Q: What does GGA-PBEsol give for a neutral B monovacancy in Eu<sub>3</sub>B<sub>2</sub>O<sub>6</sub> (space group R-3c, rhombohedral) (44-atom cell)?
A: The mean outward relaxation of the nearest neighbours around the defect is 0.752 Å and the largest atomic shift in the host crystal is 1.522 Å.

Task: estimate the r²SCAN result for Zn3Cd5SeTe7 (space group Pmm2).
Answer: D<sub>calc</sub> 5.650 g/cm^3, average nearest-neighbour interatomic distance 2.687 Å, lattice parameter along the a axis 4.462 Å, lattice constant b 8.969 Å, c lattice constant 12.71 Å and mean nearest-neighbour (NN) distance of zinc for a coordination number of 4 2.646 Å

Task: estimate the DFT-LDA result for Hg<sub>8</sub>Zn<sub>4</sub>Se<sub>6</sub>Te<sub>3</sub>S<sub>3</sub> (space group Cm, monoclinic) (remark: doubtful: it includes the strain energy of another functional's geometry).
Answer: excess enthalpy over a mechanical mixture of P3m1 Hg<sub>4</sub>Zn<sub>2</sub>Se<sub>3</sub>Te<sub>3</sub> and P3m1 Hg<sub>4</sub>Zn<sub>2</sub>Se<sub>3</sub>S<sub>3</sub> 3.838 meV per atom

Q: What does HSE03 give for V<sub>3</sub>Ru (space group Cmcm, orthorhombic)?
A: The mean density of states in a window of roughly ±0.2 eV centred on E<sub>F</sub> is 0.435 states/eV per atom.

Task: estimate the mBEEF result for PdAg<sub>4</sub>Sn (space group C2/m, monoclinic).
Answer: mean density of states in a window of roughly ±0.2 eV centred on E<sub>F</sub> 0.304 states/eV per atom

Task: estimate the HISS result for a neutral Br monovacancy (next to 1 Cd and 2 V) in a sheet of V<sub>2</sub>CdBr<sub>6</sub> (27-atom cell) (remark: not the ground state).
Answer: calculated largest gap near E<sub>F</sub> 3.256 eV, calculated energy separation between the highest filled and lowest empty states 0.619 eV, net spin magnetic moment per cell 17 μB and largest local magnetic moment (spin contribution) 2.737 μB

Task: estimate the r²SCAN result for Co substituting for In in chalcopyrite AgInS2 (space group I-42d) (1 in 8).
Answer: calculated largest gap near E<sub>F</sub> 0.664 eV and calculated energy separation between the highest filled and lowest empty states 0.000 eV
When undoped AgInS2 (I-42d) is measured, the band gap is 1.87 eV (300 K).

Task: estimate the r²SCAN result for PtAg<sub>2</sub>(001) (space group P2/m, monoclinic) (12.3 Å film).
Answer: mean density of states in a window of roughly ±0.2 eV centred on E<sub>F</sub> 0.352 states/eV per atom

Task: estimate the HSE06+D3(BJ) result for Se substituting for Br in HfCl2Br2 (space group P2/c) (1 in 12).
Answer: calculated largest gap near E<sub>F</sub> 1.797 eV, calculated energy separation between the highest filled and lowest empty states 1.689 eV, net spin magnetic moment per cell 1 μB and largest local magnetic moment (spin contribution) 0.527 μB

Task: estimate the SevenNet-l3i5 (machine-learned potential) result for a neutral La monovacancy (12-fold site) in La<sub>3</sub>Si<sub>2</sub>N<sub>3</sub>O<sub>4</sub> (space group I-4m2, tetragonal) (60-atom cell, from the pure elements).
Answer: formation enthalpy 5.71 eV

Q: What does GGA-PBEsol give for a neutral Pd monovacancy (12-fold site) in Pd<sub>3</sub>Ge (space group I4/mcm, tetragonal) (32-atom cell, Ge-rich)?
A: The formation enthalpy is 0.93 eV.

Q: What does rVV10 give for an ultrathin sheet of Sc<sub>2</sub>Se<sub>3</sub> (space group R-3m, rhombohedral) (3 layers)?
A: The CBM depth below vacuum is 5.04 eV.

Task: estimate the r²SCAN result for neutral antisite Hf on the Ti sublattice (next to 4 C and 2 N) in TiHfCN (space group Pmm2, orthorhombic) (32-atom cell).
Answer: mean outward relaxation of the nearest neighbours around the defect 0.032 Å and largest atomic shift in the host crystal 0.041 Å

Q: What does HSE give for Sb substituting for Si in MgLa<sub>2</sub>SiO<sub>6</sub> (space group R-3, rhombohedral) (1 in 4)?
A: The calculated largest gap near E<sub>F</sub> is 5.386 eV and the calculated energy separation between the highest filled and lowest empty states is 0.000 eV.

Q: What does r²SCAN give for Sc<sub>2</sub>ZrAlSi (space group P4/mmm, tetragonal)?
A: The elastic stiffness constant C<sub>33</sub> is 233.2 GPa, the elastic stiffness constant C<sub>44</sub> is 30.63 GPa, the ν<sub>H</sub> is 0.229, the longitudinal wave velocity of the polycrystalline aggregate is 6.568 km s⁻¹, the transverse wave speed c<sub>T</sub> in a polycrystalline solid is 3.893 km s⁻¹ and the Debye temperature derived from elastic moduli is 444.9 K.

Task: estimate the MACE-MPA-0+D3(BJ) (machine-learned potential) result for ZnSbI (space group P2<sub>1</sub>/m, monoclinic).
Answer: cell volume per atom 32.9 Å³ per atom

Task: estimate the GGA-PBEsol result for monoclinic WP<sub>2</sub>(110) (8.7 Å film).
Answer: work function 4.96 eV

Q: What does MS-PBEl give for Ru<sub>4</sub>Ni<sub>3</sub>(100) (space group C2/m, monoclinic) (8.5 Å film)?
A: The work function is 4.49 eV.

Task: estimate the r²SCAN result for Ta<sub>4</sub>MoC<sub>4</sub> (space group I4/m, tetragonal).
Answer: formation energy -0.67 eV atom⁻¹

Q: What does GGA-PBEsol give for neutral antisite Cu on the Ni sublattice (site 6 of 7) in CoNi<sub>14</sub>Cu (space group Amm2, orthorhombic) (48-atom cell)?
A: The mean density of states in a window of roughly ±0.4 eV centred on E<sub>F</sub> is 1.468 states/eV per atom, the spin polarization ratio near the Fermi energy is -64.07 %, the net spin magnetic moment per cell is 29.52 μB and the largest local magnetic moment (spin contribution) is 1.751 μB.

Q: What does r²SCAN give for the (001) surface of HT-TiPtGe (space group Pnma) (15.0 Å film)?
A: The work function is 4.45 eV.

Q: What does AM05 give for a neutral Au self-interstitial in Mg<sub>4</sub>AuSn (space group R-3m, rhombohedral) (24-atom cell, from the pure elements) (remark: doubtful: it includes the strain energy of another functional's geometry)?
A: The formation enthalpy is -1.16 eV.

Task: estimate the GGA-PBEsol result for Ge<sub>3</sub>Si<sub>6</sub>C (space group R3m, rhombohedral).
Answer: cell volume per atom 18.8 Å³ per atom

Task: estimate the HSE result for Mg<sub>3</sub>Hf<sub>2</sub>(11-20) (space group R-3m, rhombohedral) (11.1 Å film).
Answer: calculated energy gap 0.00 eV